crystal & space group & system & method & cell volume per atom [A^3/atom] & observed \\
\hline
NiCu$_3$ & R$\bar{3}$m, rhombohedral & (0001) plane strained biaxially by -1% & PBEsol & 10.9 & - \\
L12 NbZn$_3$ & - & - & MACE-MPA-0 (machine-learned potential) & 15.3 & volume = 15.22 Å³/atom (diffraction) \\
HfTi$_3$O$_8$ & P2, monoclinic & - & PBEsol & 10.6 & - \\
LuF3 & P-3m1 & - & PBEsol & 13.8 & - \\
GeSi$_3$ & P3m1, trigonal & (0001) plane strained biaxially by +1.5% & Tersoff (force field) & 21.1 & - \\
Ir (iridium) & - & - & r2SCAN & 14.3 & volume = 14.15 Å³/atom (diffraction) \\
AlB$_3$N$_4$ & Imm2, orthorhombic & under 4.5 GPa & r2SCAN+D3(BJ) & 9.0 & - \\
SiGe & R3m, rhombohedral & (0001) plane strained biaxially by -0.5% & Tersoff (force field) & 21.1 & - \\
Mg$_4$CdZnO$_6$ & P2/m, monoclinic & - & LDA & 9.7 & - \\
Ag$_2$TaNbO$_6$ & R3, rhombohedral & (11$\bar{2}$0) plane strained biaxially by -2% & PET-OMAD-S+D3(BJ) (machine-learned potential) & 11.5 & - \\
Ge3Si11 & Imm2 & - & Tersoff (force field) & 20.6 & - \\
GeSb$_2$Se$_4$ & I$\bar{4}$m2, tetragonal & under 2 GPa & PET-OMat-S (machine-learned potential) & 25.8 & - \\
In$_2$Ga$_3$P$_4$As & Imm2, orthorhombic & (010) plane strained biaxially by +0.8% & PBE & 23.9 & - \\
zinc-blende gallium nitride & - & - & PET-OMat-S+D3(BJ) (machine-learned potential) & 11.5 & GaN (P63mc): volume = 11.52 Å³/atom (diffraction) \\
HfTaVC$_2$ & R3m, rhombohedral & - & PET-OMat-S (machine-learned potential) & 12.6 & - \\
CdZnSSe & P3m1 & - & PBEsol & 23.5 & - \\
Zn$_5$HgSe$_5$Te & P3m1, trigonal & - & LDA & 23.7 & - \\
Si2GeO6 & C222 & +2% biaxial strain in the (001) plane & PET-OMAD-S+D3(BJ) (machine-learned potential) & 14.7 & - \\
SnGe$_3$O$_8$ & Cmmm, orthorhombic & - & rigid-ion Morse (force field) & 10.0 & - \\
SrNaIn$_2$ & Fm$\bar{3}$m, cubic & -1.6% strain applied along the [110] axis & PET-OMat-S (machine-learned potential) & 30.2 & - \\
Na$_2$Sr$_2$CS & P$\bar{6}$, hexagonal & -1.5% strain applied along the [0001] axis & PBEsol & 21.4 & - \\
TaGa$_3$ & I4/mmm, tetragonal & - & r2SCAN & 15.6 & volume = 16.05 Å³/atom (diffraction) \\
Sn$_2$Si$_4$C$_5$Ge & P3m1, trigonal & (0001) plane strained biaxially by -1.5% & PET-OMat-S (machine-learned potential) & 13.7 & - \\
MgCo$_6$Ge$_6$ & P6/mmm, hexagonal & (10$\bar{1}$0) plane strained biaxially by -1% & PBE & 13.0 & unstrained MgCo6Ge6 (P6/mmm): volume = 13.27 Å³/atom (diffraction) \\